1. Sr₂FeWSe₆ [Fm3̄m]: PET-OMat-S (machine-learned potential) ΔH_f -0.66 eV/atom
2. W₂TiS₂Se₂Te₂ [P3m1]: DFT (LDA) (remark: doubtful: it includes the strain energy of another functional's geometry) ΔH_f -0.66 eV/atom
3. BaMoV₂O₈ [P3̄m1]: DFT-PBEsol ΔH_f -2.51 eV/atom
4. BaHfAs₂O₈ [C2/m]: mBEEF ΔH_f -2.53 eV/atom
5. SrAu2S2 [P-3m1]: MS0 ΔH_f -0.68 eV/atom
6. In2S2Se [I41md]: DFT-PBEsol ΔH_f -0.51 eV/atom
7. Ta₃Au₅ [P4/mmm]: BEEF-vdW ΔH_f 0.12 eV/atom
8. BeZnSi2P4 [Aem2]: DFT (r2SCAN) ΔH_f -0.38 eV/atom
9. C8H4As2 [P21/c]: DFT (LDA) (remark: doubtful: it includes the strain energy of another functional's geometry) ΔH_f 0.48 eV/atom
10. LiZrRhPb [F4̄3m]: revTPSS ΔH_f -0.53 eV/atom
11. Na3Ba3Sb2Bi [P-62m]: SCAN+rVV10 ΔH_f -0.96 eV/atom
12. C₁₀H₆Cl₂AuI₄N₂ [P1̄]: rVV10 ΔH_f -0.06 eV/atom
13. Hf₂Rh [I4/mmm]: SevenNet-0 (machine-learned potential) ΔH_f -0.63 eV/atom; vs experimental value: Hf2Rh (Fd-3m): formation enthalpy -201 kJ/mol, or -0.693 eV per atom (give or take 0.016)
14. KCaTa₂O₆ [Cmmm]: SevenNet-0 (machine-learned potential) ΔH_f -2.79 eV/atom
15. Si₅C₃Ge₂ [P3m1]: DFT (r2SCAN) ΔH_f 0.26 eV/atom
16. MgNi₂Ga [P4₂/mmc]: r²SCAN+rVV10 ΔH_f -0.28 eV/atom
17. Ca2Rh3P [R-3m]: PET-OMat-S (machine-learned potential) ΔH_f -0.71 eV/atom
18. Lu₂OIBr [C2/m]: rev-vdW-DF2 ΔH_f -2.25 eV/atom
19. ordered inverse spinel dimagnesium titanate: MACE-MPA-0 (machine-learned potential) ΔH_f -3.04 eV/atom; vs experimental value: Mg2TiO4 (Fd-3m): formation enthalpy -2164 kJ/mol, or -3.2041 eV/atom (298 K)
20. stannite-type Cu₂ZnGeTe₄: r²SCAN-L (remark: doubtful: it includes the strain energy of another functional's geometry) ΔH_f -0.21 eV/atom
21. TiMo₂TaSi₄ [Pmm2]: PET-OMAD-S (machine-learned potential) ΔH_f -0.40 eV/atom
22. Hf2TiGe2 [P4/mbm]: optB88-vdW (remark: doubtful: it includes the strain energy of another functional's geometry) ΔH_f -0.62 eV/atom
23. TaPt₈ [I4/mmm]: BEEF-vdW ΔH_f -0.40 eV/atom
24. Ta₄NbMo₅ [P4/mmm]: r²SCAN-L (remark: doubtful: it includes the strain energy of another functional's geometry) ΔH_f -0.18 eV/atom